Simulation summary

In2GaP2Bi (space group P3m1, no. 156), (0001)-plane biaxial strain: -1%
functional: SevenNet-l3i5 (machine-learned potential)
mean atomic volume: 28 Å³/atom

zinc blende Sn0.5Ge0.5
functional: GFN1-xTB (tight binding)
mean atomic volume: 28 Å³/atom

alpha-Zr (space group P63/mmc), -3% biaxial strain in the (10-10) plane
functional: EAM (force field)
mean atomic volume: 23 Å³/atom
expt.: unstrained Zr (P63/mmc): volume 23.28 Å³/atom (diffraction)

Li2CdPb (space group Fm-3m)
functional: MACE-MPA-0 (machine-learned potential)
mean atomic volume: 20 Å³/atom
expt.: volume 18.71 Å³/atom (diffraction)

ordered Hf0.25Ti0.75Si0.75Ge0.25 (space group Pm, no. 6)
functional: DFT-PBEsol
mean atomic volume: 15 Å³/atom

Y4Pd4AlBi (space group P4/m, no. 83), uniaxial strain ∥ [100]: +3%
functional: MACE-MPA-0 (machine-learned potential)
mean atomic volume: 23 Å³/atom

EuAu2Sn (space group Fm-3m, no. 225), (110)-plane biaxial strain: +2.4%
functional: MACE-MPA-0 (machine-learned potential)
mean atomic volume: 24 Å³/atom

Ca3YCrO6 (space group R-3c, no. 167)
functional: PBE+U
mean atomic volume: 13 Å³/atom

Rb2PbSnCl6 (space group P4/mmm)
functional: DFT-PBE
mean atomic volume: 36 Å³/atom

Na2CrFeF6 (space group C2/m, no. 12), (001)-plane biaxial strain: -1%
functional: CHGNet 0.3.0 (machine-learned potential)
mean atomic volume: 12 Å³/atom

Sc2Mo4Al3C3 (space group Cmcm, no. 63)
functional: DFT-PBE
mean atomic volume: 14 Å³/atom

ordered ReSe1.5Te0.5 (space group P3m1, no. 156)
functional: PBE+D3(BJ)
mean atomic volume: 20 Å³/atom